Calculated properties

[DFT (PBEsol)] In8Ge3 (No. 12): unit cell dimension a = 9.890 Å, lattice parameter b = 4.710 Å, cell parameter along the c axis = 11.55 Å, D_calc = 7.284 g/cm3, average nearest-neighbor distance ⟨dNN⟩ = 3.072 Å, β (conventional cell) = 105.6 degrees
[DFT (PBEsol)] ordered InAs0.25Sb0.75 (No. 38): relative energy E_rel (reference: I-42m ordering) = 7.685 meV/atom
[r2SCAN+D3(BJ)] AsO2 (No. 53), at 4.5 GPa: longest center-to-vertex distance in the As coordination polyhedron = 1.819 Å, volumetric strain = -5.809 %
[r2SCAN meta-GGA] RhNiAl3 (No. 156): volume = 14.5 Å^3/atom
[PET-OMat-S (machine-learned potential)] Al2Co4VCr (No. 166): compression modulus = 193 GPa
[DFT (PBEsol)] HgCa2O3 (No. 71): low-frequency dielectric constant = 22.0
[r2SCAN+D3(BJ)] AlCl2Br (C2/m): volume = 29.8 Å^3/atom
[rev-vdW-DF2] KOsOCl4 (C2/m), -0.8% uniaxial strain along [010]: mean density of states in a window of roughly ±0.2 eV centred on EF = 0.663 states/eV per atom, electron spin polarization in an energy window around EF = -48.80 %, maximum site-projected spin moment = 0.516 μ_B, strain energy = 1.141 meV/atom, tension-positive uniaxial stress = -1.920 GPa
[DFT-LDA] α-SnSe (Pnma): volume = 25.9 Å^3/atom; vs measured: SnSe (Fm-3m): volume = 27.27 Å³/atom (diffraction)
[HISS] LaSi2 (No. 141), on the lattice of CmSi2: mean density of states in a window of roughly ±0.2 eV centred on EF = 0.407 states/eV per atom
[DFT-LDA] Ni2KSe2 (No. 139): volume = 18.3 Å^3/atom; vs measured: volume = 20.49 Å³/atom (300 K, diffraction)
[r2SCAN+D3(BJ)] alpha-N (Pa-3), at 2 GPa: volume = 15.9 Å^3/atom
[rMS-RPBEl] Al3Ir2Nb (No. 123): volume = 14.6 Å^3/atom
[MGGAC] Fr2TeCl6 (No. 225): electron effective mass = 0.86 m0
[r2SCAN+D3(BJ)] CO2 (No. 136), at 4 GPa (remark: doubtful): reciprocal of the direction-averaged inverse hole effective mass = 2.047 m0
[PET-MAD-S 1.6 (machine-learned potential)] HfVCN (No. 160), +0.75% uniaxial strain along [1-100]: strain energy = 0.672 meV/atom, tension-positive uniaxial stress = 2.781 GPa